Simulation summary

compound; space group; system; measured; functional; remark; result
magnesium oxide; P6₃/mmc; -; MgO (Fm-3m): density = 3.581 g/cm³, cohesive energy = 1000 kJ/mol (enthalpy of atomization); r2SCAN; -; "theoretical density 3.56 g/cm³; E_coh 5.16 eV/atom"
Sm₂PaPO₄; R-3m; -; -; r2SCAN; 4f moments left out; net magnetic moment μ 0.00 μB/atom
PdAgGe; P-62m; -; -; PBEsol; -; ΔHf -0.23 eV/atom
ZnTe containing 10^19.2 P atoms/cm³, grown at 1000 °C and anion richness 0.3 (0 = anion-poor, 1 = anion-rich); -; -; -; HSE (33% exchange) defect energies with mass action; -; "log₁₀ of the hole density in cm⁻³ 19.20; compensating charge density (log10 of the value in cm⁻³) 16.88; supersaturation Δμ -0.182 eV"
ArHgAs₄O₆; P6/mmm; (0001) slab; -; band alignment in G0W0 (on r²SCAN's bands); -; "G₀W₀ ionization energy (IE) of the lowest-energy facet 8.63 eV; EA (G0W0) 3.99 eV"
ThNiSbN; P4/nmm; -; -; r2SCAN; -; "theoretical density 9.29 g/cm³; formation energy with respect to competing phases 7 meV per atom; E_coh 5.63 eV/atom; DOS at EF 0.47 per eV per atom"
L21 Au₂ZrIn; -; -; -; r²SCAN+rVV10; -; net magnetic moment μ 0.00 μB/atom
rhombohedral perovskite lanthanum gallate; -; -; volume = 11.91 Å³/atom (diffraction); r2SCAN; -; cell volume per atom 11.8 Å^3/atom
mercuric sulfate; Pmn2₁; -; density = 6.47 g/cm³ (orthorhombic, 298 K); r2SCAN; -; "theoretical density 6.39 g/cm³; formation energy with respect to competing phases -65 meV per atom; E_coh 3.60 eV/atom"
BBO; Pbcn; -; BaB2O4 (β, R3c): density = 3.85 g/cm³ (single crystal); r2SCAN; -; "theoretical density 3.75 g/cm³; formation energy with respect to competing phases 9 meV per atom; E_coh 6.57 eV/atom"
BiMg2VO6; Cmcm; -; density = 5.093 g/cm³ (single crystal, calculated from X-ray cell, single-crystal X-ray diffraction); r2SCAN; -; "theoretical density 5.07 g/cm³; formation energy with respect to competing phases 6 meV per atom; E_coh 5.22 eV/atom"
Mo(100)|ZnO|MnO at −0.5% strain; -; -; -; VASP (PBE+U); -; "surface work function 2.80 eV; ΔE_ordering 14.6 meV; film stress–thickness product -1.31 N/m; interface separation work (W_sep) 2.96 J m-2"
BaAuBi; P-6m2; (10-11) surface; -; r²SCAN+rVV10; -; surface formation energy 0.67 J m-2
BaRe2Si2; I4/mmm; -; -; r2SCAN; -; ΔHf -0.17 eV/atom
scandium oxysulfide; P6₃/mmc; -; -; HSE06; -; computed minimum direct band gap 3.79 eV
K₂Na₅O₂Br₃; I4/mmm; -; -; PBEsol; -; theoretical density 2.87 g/cm³
PbSnTe₂; R-3m; -; -; r²SCAN+rVV10; -; "theoretical density 7.31 g/cm³; formation energy with respect to competing phases 5 meV per atom; E_coh 3.28 eV/atom"
Zr₃Rh₄Cd₂; I4/mmm; (001) slab; -; r²SCAN+rVV10; -; electron work function 3.29 eV
Zr₂AsP₃; P4/nmm; -; -; r2SCAN; -; "theoretical density 5.57 g/cm³; formation energy with respect to competing phases 43 meV per atom; E_coh 5.09 eV/atom; DOS at EF 0.34 per eV per atom"
YGaSe2; R-3m; neutral Se vacancy, Se-rich; -; r²SCAN+rVV10; -; formation energy E_f 3.90 eV
CuNbF₆; P-31c; -; -; a learned potential, on slabs that it relaxed and DFT didn't; -; "average surface energy of the equilibrium crystal shape from slabs relaxed with a machine-learned potential rather than DFT 0.15 J m-2; relative area of the predominant {hkl} family on the equilibrium crystal shape (ECS), from MLIP-optimized slabs without DFT reoptimization 59 %; flatness of the Wulff construction from slabs optimized with a machine-learned interatomic potential and not with DFT 1; elongation of the equilibrium crystal shape from slabs relaxed with a machine-learned potential rather than DFT 1.2; Wulff shape sphericity (MLIP-relaxed slabs, no DFT relaxation) 0.93"
SmIr4B4; P42/n; -; -; r2SCAN; 4f levels left out; computed bandgap energy 0.00 eV
half-Heusler LuNiBi; F-43m; -; -; r²SCAN+rVV10; -; net magnetic moment μ 0.00 μB/atom
α-molybdenum disilicide; -; ion: H, by: interstitial, directions: 1; -; a learned potential (on structures that it relaxed and DFT didn't); -; MLIP-predicted Em(H_i) 0.35 eV
ScAlF₆; R-3; -; -; PBEsol; -; net magnetic moment μ 0.00 μB/atom
Sc₂Co₃Cu; R-3m; -; -; r2SCAN; -; cell volume per atom 14.0 Å^3/atom
NpBi2; P21/m; -; -; r2SCAN; -; net magnetic moment μ 0.00 μB/atom
Ba₂MgSeO₆; Fm-3m; -; -; r²SCAN+rVV10; -; cell volume per atom 12.5 Å^3/atom
three-coordinate oxygen vacancy neighboring scandium in HfO₂ at a relative chemical potential Δμ(O) of −2.8 eV; -; -; -; HSE06; Fermi level 2 eV below the conduction edge; formation energy 2.45 eV
PbSe₃; I4/mcm; -; -; r²SCAN+rVV10; -; "theoretical density 6.72 g/cm³; formation energy with respect to competing phases 122 meV per atom; E_coh 3.01 eV/atom; DOS at EF 0.76 per eV per atom"
boron-doped silicon with a dopant concentration of 10^20 cm⁻³, grown at 1200 °C under a hydrogen partial pressure of 10^−2.5 bar and subsequently annealed at 400 °C; -; -; -; our DFT code (r²SCAN); -; "log₁₀ of the hole density in cm⁻³ 20.00; supersaturation Δμ -0.0717 eV"
Li₂PtCl₆; P-31m; -; -; vdW-DF-cx; -; cell volume per atom 22.0 Å^3/atom